Within GGA-PBEsol, Nb2PtPdSi2 (space group Pmn2_1) is found to have a cell volume per atom of 14.9 A^3/atom. beta-BiI (space group C2/m) (+0.5% biaxial strain in the (100) plane) was studied in rev-vdW-DF2, where its cell volume per atom equals 40.7 A^3/atom. Experimentally, unstrained BiI (C2/m) has a volume of 39.78 Å³/atom (diffraction). Within PET-OMat-S (machine-learned potential), ThPd4Al8 (space group I4/mmm) is found to have a cell volume per atom of 16.7 A^3/atom. Within PET-OMat-S (machine-learned potential), MnGeTe2 (space group Pmmm) is found to have a cell volume per atom of 25.9 A^3/atom. Al2Cu (space group Immm) was studied in GGA-PBE, where its cell volume per atom equals 14.7 A^3/atom. Experimentally, Al2Cu (I4/mcm) has a volume of 14.96 Å³/atom (diffraction). Within r2SCAN meta-GGA, β-Zr (space group Im-3m) is found to have a cell volume per atom of 22.9 A^3/atom. Experiment gives Zr (Im-3m) a volume of 23.72 Å³/atom (diffraction). Within MEAM (force field), L11 PtCu (space group R-3m) (at 12 GPa) is found to have a cell volume per atom of 13.1 A^3/atom. Within GGA-PBEsol, Mn2Pt2GaBi (space group R3m) (spins alternating (10-10) planes) is found to have a cell volume per atom of 19.2 A^3/atom. Li2CdPb (space group Fm-3m) was studied in PET-OMat-S (machine-learned potential), where its cell volume per atom equals 20.2 A^3/atom. As measured, it has a volume of 18.71 Å³/atom (diffraction). Within r2SCAN meta-GGA, minrecordite CaZnC2O6 is found to have a cell volume per atom of 10.8 A^3/atom. VNb2TaO8 (space group Pm) was studied in MACE-MPA-0 (machine-learned potential), where its cell volume per atom equals 12.1 A^3/atom. Within r2SCAN meta-GGA, InI (space group Cmcm) is found to have a cell volume per atom of 37.9 A^3/atom. Experimentally, it has a volume of 37.20 Å³/atom (diffraction).